First-principles data

At the DFT (r2SCAN) level, Al2InTa [I4/mmm] shows a formation energy of -0.10 eV/atom.

At the DFT (r2SCAN) level, MnNi4Pr [F-43m] shows a formation energy of -0.20 eV/atom.

At the r2SCANh level, Ge15MnRu15Zn [R3] shows a formation energy of -0.33 eV/atom.

At the hybrid DFT (HSE06) level, Al2H6B3C3P5O20 [P21] shows a formation energy of -1.99 eV/atom.

At the DFT (r2SCAN) level, BaO [P63/mmc] shows a formation energy of -2.72 eV/atom. In experiments on BaO (cubic, Fm-3m), the formation enthalpy is -558.1 kJ/mol (293 K).

At the DFT (r2SCAN) level, Mg2S3Zn [Cc] shows a formation energy of -1.41 eV/atom.

At the hybrid DFT (HSE06) level, AuGa24In7O48 [P1] shows a formation energy of -1.80 eV/atom.

According to r2SCAN+rVV10, ErTe2Tl [R-3m] has a formation energy of -1.22 eV/atom.

According to DFT (r2SCAN), TiAlGe [Cmcm] has a formation energy of -0.45 eV/atom.

At the r2SCAN+rVV10 level, BaO4Ra [C2/m] shows a formation energy of -2.10 eV/atom.

At the r2SCAN+rVV10 level, K3Se4V [Pnma] shows a formation energy of -1.25 eV/atom.

According to DFT (r2SCAN), tetragonal Cu2S has a formation energy of -0.20 eV/atom. Measurements on Cu2S (P21/c) find a formation enthalpy of -19 kcal/mol (crystalline, from alpha sulfur).

At the r2SCAN+rVV10 level, CsCuS2SeTi [Pnma] shows a formation energy of -1.28 eV/atom.

According to DFT (r2SCAN), AlF3 [R-3] has a formation energy of -3.73 eV/atom. In the lab, AlF3 (R-3c) shows a formation enthalpy of -1511 kJ/mol (298.15 K, evaluated thermochemical table).

According to DFT (r2SCAN), CCuIr2 [P63/mmc] (nonmagnetic calculation) has a formation energy of 0.46 eV/atom.

At the DFT (r2SCAN) level, benitoite-type Ge3O9TaTl shows a formation energy of -2.05 eV/atom.

At the hybrid DFT (HSE06) level, I7In2K2RbTl2 [I4/mmm] shows a formation energy of -1.06 eV/atom.

According to DFT (r2SCAN), TmNiC2 [Amm2] has a formation energy of -0.47 eV/atom.

According to r2SCAN+U, Ni18O20Th [P4/nmm] has a formation energy of -1.44 eV/atom.

According to DFT (r2SCAN), Co8Cu3Si8Ti3V5 [Pmm2] has a formation energy of -0.47 eV/atom.

According to DFT (r2SCAN), GaMg4NbRh4 [R-3m] has a formation energy of -0.48 eV/atom.

At the r2SCAN+rVV10 level, BiCs5O3W [Cmc21] shows a formation energy of -1.32 eV/atom.

At the DFT (r2SCAN) level, NiP4Si3 [I-42m] shows a formation energy of -0.30 eV/atom.

At the DFT (r2SCAN) level, B2BeO7Y2 [P-421m] shows a formation energy of -3.30 eV/atom.